hexagonal HgSnS₂ (P6₃mc) was studied in r²SCAN+rVV10 (remark: without LO-TO splitting), where its ω_max(Γ) equals 319 cm^-1. trigonal GeSiC (P3m1) (6 GPa) was studied in HSE06, where its electronic DOS in a window of about ±0.2 eV centered on the Fermi energy equals 0.148 states/eV per atom. Within PET-OMat-S (machine-learned potential), tetragonal Au₂ZnCl₄ (I-42m) (remark: without LO-TO splitting) is found to have an ω_max(Γ) of 262 cm^-1. hexagonal ScZr₅ (P-62m) was studied in r2SCAN (remark: without LO-TO splitting), where its ω_max(Γ) equals 218 cm^-1. rhombohedral NaMoCl₆ (R-3) was studied in r²SCAN+SOC, where its electronic DOS in a window of about ±0.2 eV centered on the Fermi energy equals 0.581 states/eV per atom, its maximum local spin moment equals 0.941 μ_B and its largest orbital moment magnitude on any atom equals 0.189 μ_B. Within HSE06+BSE, tetragonal ordered Sc₀.₅Al₀.₅N (P-4m2) ((110) in-plane biaxial strain of +2%, no out-of-plane cell relaxation) is found to have a lowest direct exciton binding energy of 0.457 eV and a RI at 589 nm (incl. excitons) of 2.451. Within DD-r²SCANH, LiZnPO4 (I-4) (+1% uniaxial strain along [100]) is found to have a calculated lowest direct bandgap of 9.597 eV. TaZr3Ga2 (Fmm2) was studied in SCAN (remark: doubtful: it includes the strain energy of another functional's geometry), where its E_form equals -0.48 eV atom⁻¹. monoclinic Pb₂MgSnSe₄ (P2/m) was studied in PBEsol, where its E_form equals -0.66 eV atom⁻¹. hexagonal ordered Sn₀.₅Ge₀.₅ (P-6m2) ([0001] axis strained uniaxially by -3%) was studied in LDA, where its calculated band gap equals 0.00 eV. Within PBEsol, monoclinic ordered In₂S₀.₅Se₀.₅ (C2/m) (biaxially strained by +2% in the (001) plane) is found to have a cell volume per atom of 25.6 Å³/atom. Within RS-DDH, orthorhombic rubidium bisulfide (Cmcm) ((001) in-plane biaxial strain of +2%, no out-of-plane cell relaxation) is found to have a calculated band gap of 5.67 eV. Within SCAN+rVV10, hexagonal hafnium monosulfide (P6₃/mmc) is found to have an electronic DOS in a window of about ±0.2 eV centered on the Fermi energy of 0.268 states/eV per atom and a mean Fermi velocity ⟨vF⟩ of 5.478 10⁵ m/s. rhombohedral ordered MgSe₀.₅Te₀.₅ (R-3m) (4 GPa) was studied in MGGAC, where its calculated lowest direct bandgap equals 2.582 eV. hexagonal dipotassium peroxide (P-6m2) was studied in PBEsol, where its calculated band gap equals 1.97 eV. Within GAM, cubic MoPbO₄ (P2₁3) is found to have an E_form of -1.64 eV atom⁻¹. In experiments on MoPbO4 (wulfenite, I41/a), the formation enthalpy is -1051.9 kJ/mol, or -1.817 eV/atom (298.15 K). tetragonal CaFe₂Al₃ (P4/mmm) was studied in PBEsol (remark: doubtful: it relaxed to a cell whose proportions differ from the given one's by over 8%), where its calculated band gap equals 0.00 eV. rhombohedral KTlGe₂Br₆ (R3) was studied in PBEsol, where its CBM effective mass equals 0.23 m0. rhombohedral HInO₂ (R3m) was studied in MACE-MPA-0 (machine-learned potential), where its cell volume per atom equals 11.6 Å³/atom. When HInO2 (Pmn21) is measured, the volume is 9.80 Å³/atom (diffraction). Within SevenNet-0+D3(BJ) (machine-learned potential), dehydroxylated pyrophyllite (Al₂Si₄O₁₁) (biaxially strained by +1.5% in the (001) plane) is found to have a strain-induced change in total energy of 5.178 meV per atom and a mean biaxial stress (tension positive) of 4.312 GPa. orthorhombic BaSr₃H₄As₄ (Imm2) was studied in r2SCAN, where its density equals 3.942 g/cm3, its mean nearest-neighbour (NN) spacing equals 1.893 Å, its unit-cell edge length a equals 6.447 Å, its cell parameter along the b axis equals 13.04 Å, its c-axis length equals 7.052 Å and its average As-site bond length (first coordination sphere) equals 1.522 Å. Within PBEsol, monoclinic Pb₂Zn₂SeSTe₂ (Pm) is found to have a harmonic average of the effective mass of holes over crystal directions of 0.558 m0, a Hill-averaged shear modulus GH of 19.07 GPa, a VRH Young's modulus of 49.90 GPa, a ν (Hill average) of 0.309 and a vL (polycrystal) of 3.183 km/s. Within HISS+SOC, rhombohedral dimolybdenum nitride (R-3m) (8 GPa) is found to have an electronic DOS in a window of about ±0.2 eV centered on the Fermi energy of 0.381 states/eV per atom and a mean Fermi velocity ⟨vF⟩ of 4.961 10⁵ m/s. Within rVV10, AgAuBr2Cl2 (P-1) (-3% biaxial strain in the (001) plane) is found to have a strain-induced change in total energy of 3.739 meV per atom and a mean biaxial stress (tension positive) of -0.807 GPa. tetragonal caesium tellurate (I4/mmm) was studied in PBEsol, where its elastic constant C13 equals 17.47 GPa, its elastic constant C33 equals 30.43 GPa, its elastic constant C44 equals 15.31 GPa, its ν (Hill average) equals 0.201, its vL (polycrystal) equals 3.597 km/s and its transverse elastic wave velocity in the polycrystal equals 2.201 km/s. Within r²SCAN+D3(BJ)-ATM, monoclinic SrZnSO₅ (C2/c) is found to have a cell volume per atom of 10.9 Å³/atom. orthorhombic RbNa₂AgSO (Pmn2₁) was studied in PBEsol (remark: doubtful: the cell and its end members may not have kept one structure), where its ΔE_mix vs. Pnnm RbNa₂AgO₂ and Pnnm RbNa₂AgS₂ equals 18.41 meV per atom. orthorhombic Sc₂B₃C (Imm2) was studied in RPA@r²SCAN, where its E_form equals -0.79 eV atom⁻¹. Within r2SCAN, hexagonal BaAuSn (P6₃/mmc) (biaxially strained by +1.5% in the (11-20) plane) is found to have a cell volume per atom of 32.5 Å³/atom. tetragonal xenon(II) fluoride (I4/mmm) (6 GPa) was studied in rVV10, where its lowest ω_opt(Γ) (< 0 if imaginary) equals 186.9 cm^-1. monoclinic ordered TiSi₀.₅Ge₀.₅ (P2/m) was studied in r²SCAN+SOC, where its E_form equals -0.50 eV atom⁻¹. Within HSE06, cubic SiC₂N₄ (Pn-3m) is found to have a calculated lowest direct bandgap of 5.589 eV.